Calculated properties

Within r2SCAN meta-GGA, MgBe4S5 [I-4] (remark: without LO-TO splitting) is found to have a highest-frequency Γ mode without LO–TO splitting of 585 cm^-1. Sr2AlHO3 [I4mm] was studied in r2SCAN meta-GGA (remark: without LO-TO splitting), where its highest-frequency Γ mode without LO–TO splitting equals 949 cm^-1. Within r2SCAN+rVV10, silica [#31] (remark: without LO-TO splitting) is found to have a highest-frequency Γ mode without LO–TO splitting of 1226 cm^-1. In experiments on SiO2 (P42/mnm), the highest zone-centre phonon is 966.2 cm⁻¹ (Raman). YTiNbO6 [P21/c] was studied in r2SCAN meta-GGA (remark: without LO-TO splitting), where its highest-frequency Γ mode without LO–TO splitting equals 864 cm^-1. Within r2SCAN+rVV10, lithium fluoride [#109] (remark: without LO-TO splitting) is found to have a highest-frequency Γ mode without LO–TO splitting of 672 cm^-1. When LiF (Fm-3m) is measured, the highest zone-centre phonon is 305.2 cm⁻¹. Within r2SCAN meta-GGA, CaSnP₂Se₆ [#4] (remark: without LO-TO splitting) is found to have a highest-frequency Γ mode without LO–TO splitting of 473 cm^-1. Within r2SCAN+rVV10, RbNaZnTe₂ [#36] (remark: without LO-TO splitting) is found to have a highest-frequency Γ mode without LO–TO splitting of 233 cm^-1. LaNbO4 [I41/a] was studied in r2SCAN meta-GGA (remark: without LO-TO splitting), where its highest-frequency Γ mode without LO–TO splitting equals 807 cm^-1. In experiments on LaNbO4 (C2/c), the highest zone-centre phonon is 803 cm⁻¹ (at room temperature, by Raman spectroscopy, on a polycrystal).